DFT results

formula, space group, method, volume [Å³/atom], expt.
triclinic BaAg2SnTe3Se, No. 1, r2SCAN+rVV10, 32, -
monoclinic Rb3Tl2US6, No. 12, r2SCAN+rVV10, 29, -
orthorhombic BaEr2CoO5, No. 62, r2SCAN+U, 13, volume = 13.63 Å³/atom (diffraction)
hexagonal SrMg3Ag2, No. 191, r2SCAN, 24, -